Crystal  Symmetry  System  Theory  Remark  Result  observed
Sn$_{2}$CuAu  P$\bar{3}$m1  -  LDA  doubtful: the k-mesh, or the interpolation on it, may be too coarse  average DOS within approximately ±0.2 eV of the Fermi level 0.342 states/eV per atom; Fermi-surface average of v$_{F}$ 10.95 10⁵ m/s  -
ZrSiO$_{4}$  Pmc2$_{1}$  -  PBE+rVV10L  -  calculated minimum direct band gap 3.051 eV  -
Nb$_{2}$SSe$_{2}$Te  P3m1  -0.5% equibiaxial strain in (0001)  LDA  -  average DOS within approximately ±0.2 eV of the Fermi level 0.972 states/eV per atom  -
Ga3PAs2  P3m1  -  PBEsol  -  Debye temperature (elastic) 362.2 K  -
Ni$_{3}$Co  Cmmm  -2% equibiaxial strain in (001)  PBEsol  -  length of lattice vector a 4.795 Å; lattice parameter b 6.820 Å; lattice constant c 2.477 Å; volumetric mass density 9.636 g/cm^3; mean nearest-neighbor separation 2.398 Å; minimum distance from Co to its nearest neighbors 2.398 Å  -
BiSnSbSe$_{4}$  R3m  uniaxial [0001] strain of -1%  r2SCAN  -  average DOS within approximately ±0.2 eV of the Fermi level 0.345 states/eV per atom; energy relative to the unstrained structure 0.149 meV atom⁻¹; uniaxial stress σ (positive in tension) -0.166 GPa  -
MoNbCN  Pmn2$_{1}$  -  SevenNet-l3i5 (machine-learned potential)  -  cell volume per atom 10.8 Å³ per atom  -
NiZrSi$_{2}$  Pmc2$_{1}$  +1.5% equibiaxial strain in (100)  r2SCAN  -  cell volume per atom 15.2 Å³ per atom  -
SnGe  P6$_{3}$mc  -  PBEsol  -  length of lattice vector a 4.306 Å; lattice constant c 7.085 Å; volumetric mass density 5.585 g/cm^3; mean nearest-neighbor separation 2.640 Å; minimum distance from Sn to its nearest neighbors 2.640 Å; maximum first-shell Sn–neighbour separation r$_{max}$ 2.654 Å  -
AlCd$_{2}$Ru  Pm  -  MACE-MPA-0 (machine-learned potential)  without LO-TO splitting  highest Γ-point phonon frequency 335 1/cm  -
GaZnPtCa  R3m  -  PBE  -  ΔH$_{f}$ -0.64 eV per atom  -
In$_{2}$PAs  P$\bar{4}$m2  -  PBEsol  -  lowest optical-branch frequency at the BZ center (negative for an imaginary mode) 56.11 1/cm  -
Zn$_{2}$SSe  R$\bar{3}$m  -  PBE  -  volumetric mass density 5.584 g/cm^3; mean nearest-neighbor separation 2.599 Å; length of lattice vector a 3.695 Å; lattice constant c 18.25 Å; average of the 6 shortest interatomic distances from the Zn site 2.620 Å  -
ZrNCl  -  sheet, uniaxial strain of +0.75% in the sheet plane, transverse to the shortest primitive vector  SevenNet-0 (machine-learned potential)  -  lowest optical-branch frequency at the BZ center (negative for an imaginary mode) 99.45 1/cm  -
SnPdZr  F$\bar{4}$3m  -0.75% equibiaxial strain in (111)  MACE-MPA-0 (machine-learned potential)  -  lowest optical-branch frequency at the BZ center (negative for an imaginary mode) 167.8 1/cm  -
Ge2Bi2Te5  Cm  +2% biaxial strain in the (010) plane  optB88-vdW  -  energy relative to the unstrained structure 4.755 meV atom⁻¹; average in-plane normal stress (+ tensile, − compressive) 1.032 GPa  -
Ga2CS  R3m  -1% uniaxial strain along [0001]  MS2  -  hole effective mass m$_{h}$* harmonically averaged over directions 0.283 mₑ; energy relative to the unstrained structure 0.876 meV atom⁻¹; uniaxial stress σ (positive in tension) -1.469 GPa  -
10H-SiC  P3m1  -  PBE  -  electron effective mass 0.49 mₑ  SiC (α, wurtzite, P63mc): electron mass 0.6 m_e
SnIn$_{3}$Au$_{2}$  R3m  -  r2SCAN  -  cell volume per atom 24.0 Å³ per atom  -
TiO$_{2}$  Fm$\bar{3}$m  using the ZrO$_{2}$ cell parameters  PBEsol  -  mean nearest-neighbor separation 2.191 Å; average of the 8 shortest interatomic distances from the Ti site 2.191 Å  -
Ga4PAs3  R3m  -  GFN1-xTB (tight binding)  -  cell volume per atom 23.6 Å³ per atom  -
Al$_{5}$GaP$_{2}$Sb$_{4}$  Cm  uniaxial [010] strain of +3%  PBEsol  -  hole effective mass m$_{h}$* harmonically averaged over directions 0.219 mₑ; energy relative to the unstrained structure 6.174 meV atom⁻¹; uniaxial stress σ (positive in tension) 2.523 GPa  -
Co$_{4}$B$_{3}$  C2/c  -  PET-OMat-S (machine-learned potential)  -  ΔH$_{f}$ -0.28 eV per atom  -
Ti$_{3}$HfC$_{2}$N$_{2}$  Pmm2  uniaxial [010] strain of +3%  PET-OMAD-S (machine-learned potential)  -  cell volume per atom 10.4 Å³ per atom  -
SnSi$_{2}$  I$\bar{4}$m2  -0.75% equibiaxial strain in (001)  PBEsol  -  cell volume per atom 24.2 Å³ per atom  -
Ag3NbS4  P-43m  -  LDA  -  calculated VBM–CBM gap 1.58 eV  -
CsRbPb2Cl6  P4/mmm  -  PBEsol  -  ΔH$_{f}$ -1.50 eV per atom  -
cubic AlCs$_{3}$F$_{6}$  -  uniaxial [111] strain of +1%  PBEsol  -  cell volume per atom 19.6 Å³ per atom  unstrained AlCs3F6 (Fm-3m): volume 20.26 Å³/atom (diffraction)
wurtzite CdTe  P63mc  -  LDA  -  elastic stiffness c33 78.52 GPa; elastic stiffness c44 12.25 GPa; Poisson's ratio ν$_{H}$ in the Hill approximation 0.355; longitudinal wave velocity of the polycrystalline aggregate 3.307 km s⁻¹; transverse wave speed c$_{T}$ in a polycrystalline solid 1.567 km s⁻¹; Debye temperature (elastic) 163.5 K  CdTe (F-43m): Poisson's ratio 0.4, Debye temperature 164 K (from elastic constants); CdTe (zincblende, F-43m): longitudinal speed of sound 3.35 km/s, transverse speed of sound 1.7 km/s (300 K)
γ-Si3N4  Fd-3m  -  PBEsol  -  Poisson's ratio ν$_{H}$ in the Hill approximation 0.176; Vickers hardness (empirical model) 38.46 GPa; longitudinal wave velocity of the polycrystalline aggregate 12.72 km s⁻¹; transverse wave speed c$_{T}$ in a polycrystalline solid 7.971 km s⁻¹; Debye temperature (elastic) 1291 K  Poisson's ratio 0.28 (γ, 298 K), Vickers hardness 35 GPa, longitudinal speed of sound 12.55 km/s (cubic spinel (gamma), ceramic, Brillouin scattering), transverse speed of sound 7.84 km/s (cubic spinel (gamma), ceramic, Brillouin scattering); Si3N4 (phase not stated): Debye temperature 1150 K
SnSe$_{2}$  -  sheet  WC  -  ΔH$_{f}$ -0.34 eV per atom  -
Al$_{2}$GaInS$_{5}$O  P1  (001) plane strained biaxially by +3%, remaining dimensions unchanged  HSE06  -  calculated minimum direct band gap 2.168 eV  -